Hf2TiMoN4 (R3m), +2.25% biaxial strain in the (11-20) plane / DFT-PBE / volume: 11.1 Å³ per atom
HfPtS2Se2 (P3m1) / r2SCAN+rVV10 / volume: 22.0 Å³ per atom
In4As3P (P-43m) / AM05 / volume: 28.0 Å³ per atom
copper thallium oxide (CuTlO2) (R-3m) / PW91 / volume: 12.8 Å³ per atom
zinc manganese oxide (ZnMn2O4) (Imma), (001) plane strained biaxially by -0.5% / DFT-PBE / volume: 10.9 Å³ per atom [expt.: unstrained ZnMn2O4 (I41/amd): volume 10.80 Å³/atom (diffraction)]
indium gallium aluminum nitride (InGaAlN3) (P3m1), (0001) plane strained biaxially by -1.5% / DFT-PBE / volume: 12.5 Å³ per atom
strontium lanthanum copper oxide (SrLaCuO4) (Cmcm) / DFT-r2SCAN / volume: 13.1 Å³ per atom
yttrium scandium aluminum nitride (YSc3Al2N6) (Pmm2) / DFT-PBE / volume: 11.2 Å³ per atom
barium strontium zirconium oxide (BaSrZr2O6) (Pmm2) / DFT-PBE / volume: 14.8 Å³ per atom
Ca2TiNbO6 (P4/mmm) / SevenNet-l3i5 (machine-learned potential) / volume: 12.6 Å³ per atom
intermetallic LaYRh6Ga4 (P6/mmm) / DFT-PBE / volume: 17.6 Å³ per atom
Ge6STe5 (P1), (001) plane strained biaxially by +1.5% / DFT-PBEsol / volume: 25.5 Å³ per atom
CsTl2VF6 (R-3) / PBE+U / volume: 22.8 Å³ per atom
cubic SbNa3 / SCAN / volume: 25.8 Å³ per atom [expt.: SbNa3 (P63/mmc): volume 29.48 Å³/atom (diffraction)]
gallium aluminum arsenide (Ga3AlAs4) (P3m1) / SevenNet-0+D3(BJ) (machine-learned potential) / volume: 22.9 Å³ per atom
ZrSnHf2Si4O16 (Immm) / PET-MAD-S 1.6 (machine-learned potential) / volume: 10.1 Å³ per atom
vanadium niobium nitride (VNbN2) (P321) / MACE-MPA-0 (machine-learned potential) / volume: 10.5 Å³ per atom
L10 MnGa (P4/mmm) / optB88-vdW / volume: 13.5 Å³ per atom
barium indium niobium oxide (Ba4InNbO8) (C2/m), under an applied pressure of 3 GPa / DFT-PBE / volume: 16.5 Å³ per atom
TbNi12B6 (R-3m) / DFT-PBE / volume: 10.1 Å³ per atom [expt.: TbNi12B6 (Cmc21): volume 10.18 Å³/atom (diffraction)]
In2Ga2AlAs5 (Imm2), +1.2% biaxial strain in the (001) plane / PET-MAD-S 1.6 (machine-learned potential) / volume: 25.3 Å³ per atom
Zn5SSe3Te (Imm2), -1.6% biaxial strain in the (001) plane / Stillinger-Weber (force field) / volume: 23.1 Å³ per atom
manganese cadmium oxide (Mn4CdO8) (C2/m) / DFT-PBE / volume: 12.5 Å³ per atom
SbFeSe3 (R3), under uniaxial strain of +1.6% in the [11-20] direction / SevenNet-0 (machine-learned potential) / volume: 21.4 Å³ per atom
SnSi3O8 (Immm), (010) plane strained biaxially by +3% / DFT-PBE / volume: 9.6 Å³ per atom
vanadium platinum telluride (VPtTe4) (P2/m), (001) plane strained biaxially by +1.2% / MACE-MPA-0 (machine-learned potential) / volume: 27.6 Å³ per atom
Pb2GeSe3 (P-3m1), +0.5% biaxial strain in the (10-10) plane / DFT-PBE / volume: 27.9 Å³ per atom
zirconium molybdenum ruthenium silicide (Zr2MoRu3Si3) (Amm2) / DFT (LDA) / volume: 14.7 Å³ per atom
indium silver oxide (In3Ag5O4) (Pm) / SevenNet-l3i5 (machine-learned potential) / volume: 19.3 Å³ per atom
intermetallic Fe3PtNi8 (Pmmm), (001) plane strained biaxially by -3% / MACE-MPA-0 (machine-learned potential) / volume: 11.3 Å³ per atom
BaPbGe2O6 (P4/mmm) / DFT-PBEsol / volume: 11.6 Å³ per atom
hcp Ag / GFN1-xTB (tight binding) / volume: 18.9 Å³ per atom [expt.: volume 17.81 Å³/atom (diffraction)]